Simulation summary

formula, space group, system, method, remark, result, lab value
MgSbTe2Cl, C2/m, -, r²SCAN, -, ΔE_f -0.81 eV/atom, -
FeCoPd₆, P4/mmm, "(001) plane strained biaxially by -2.25%, remaining dimensions unchanged", r²SCAN, -, magnetic moment per atom 0.95 μB/atom, -
In₅AlSb₃As₃, P3m1, -, PBEsol, -, single-crystal elastic constant C44 21.26 GPa; isotropic Poisson ratio (VRH) 0.296; empirically estimated Vickers hardness 3.563 GPa; polycrystalline longitudinal elastic wave velocity v_l 3.885 km/s; shear sound speed (polycrystalline) 2.090 km/s; elastic Debye temperature θ_D 222.3 K, -
NbSi2, P6/mmm, -, PBEsol, -, atomic volume 14.4 A^3/atom, NbSi2 (P6222): volume 14.60 Å³/atom (diffraction)
Pd2Ni3In2, C2/m, +4.5% shear strain between [100] and [010], HSEsol, -, calculated bandgap 0.00 eV, -
LiAg2TaSe4, I-4, -, PET-MAD-S 1.6 (machine-learned potential), -, single-crystal elastic constant C44 12.06 GPa; isotropic Poisson ratio (VRH) 0.374; polycrystalline longitudinal elastic wave velocity v_l 3.008 km/s; shear sound speed (polycrystalline) 1.351 km/s; elastic Debye temperature θ_D 152.7 K, -
C8H9NOS, P-1, -, LDA, doubtful, hole effective mass m_h* harmonically averaged over directions 3.542 m0, -
Sb₂SSeTe, C2/m, -3% biaxial strain parallel to (100), r2SCAN+D3(BJ), -, atomic volume 27.3 A^3/atom, -